Computed values

[r2SCAN+rVV10, corrected for spin-orbit coupling] 1T-hafnium ditelluride: computed E_gap = 0.00 eV
[PBE0] trigonal dichromium nitride (Cr2N) (P-31m, no. 162): computed E_gap = 0.00 eV; vs measured: band gap 0 eV (metallic, no gap)
[PBE0] cubic neodymium zirconate (Nd2Zr2O7) (Fd-3m, no. 227) (remark: 4f levels left out): computed E_gap = 5.94 eV
[HSE06+D3] monoclinic EuK2SiSe5 (P21/c, no. 14): computed E_gap = 2.20 eV; vs measured: band gap 2.0 eV (monoclinic)
[G₀W₀@r2SCAN, plus r2SCAN's shift by spin-orbit coupling] monoclinic In4P6S18 (P21/c, no. 14), geometry from r2SCAN plus rVV10 nonlocal correlation: computed E_gap = 2.89 eV
[G₀W₀@r2SCAN] scheelite-type barium molybdate, at the r2SCAN geometry: computed E_gap = 6.61 eV; vs measured: optical gap 4.5 eV (scheelite, powder, ball-milled 5 h at 500 rpm, crystallite size 24 nm, UV-Vis absorption)
[HSEsol] rock-salt potassium bromide (Fm-3m, no. 225): computed E_gap = 5.52 eV; vs measured: band gap 7.4 eV (rock salt, mostly low-temperature values)
[MS2] claudetite I (diarsenic trioxide): computed E_gap = 4.41 eV; vs measured: band gap 4.0 eV (monoclinic)
[vdW-DF3-opt2] monoclinic V2Ba2Te2O11 (P21/m, no. 11): computed E_gap = 3.17 eV
[B3LYP] α-cesium antimony chloride (P321, no. 150), geometry from r2SCAN plus rVV10 nonlocal correlation: computed E_gap = 3.39 eV; vs measured: optical gap 2.86 eV (single crystal, 295 K, UV-vis absorption edge)
[vdW-DF2] KNb3O8 (Cmcm): computed E_gap = 2.54 eV; vs measured: optical gap 3.06 eV (solid-state synthesis, photocatalyst powder)
[HSE06] orthorhombic Ag2NbS8P2 (Pnma, no. 62), at the r2SCAN geometry: computed E_gap = 2.65 eV
[r2SCAN-L] monoclinic BGSe (BaGa4Se7) (Pc, no. 7): computed E_gap = 1.88 eV; vs measured: band gap 2.91 eV (80 K)
[LAK] manganosite (manganese monoxide): computed E_gap = 1.95 eV; vs measured: band gap 4.1 eV (powder, O K-edge x-ray emission and absorption)
[vdW-DF2] thio-LISICON Li4GeS4: computed E_gap = 2.13 eV; vs measured: band gap 4.13 eV (orthorhombic)
[PBE0] Nd3Ga3Ge2O10S3 (P-62c) (remark: 4f levels left out): computed E_gap = 5.33 eV